First-principles data

In the lab, ZnTe (F-43m) shows a formation enthalpy of -119 kJ/mol (at 298 K).
Task: estimate the DFT-PBEsol result for zinc telluride (ZnTe) in I4/m.
Answer: ΔEf -0.27 eV/atom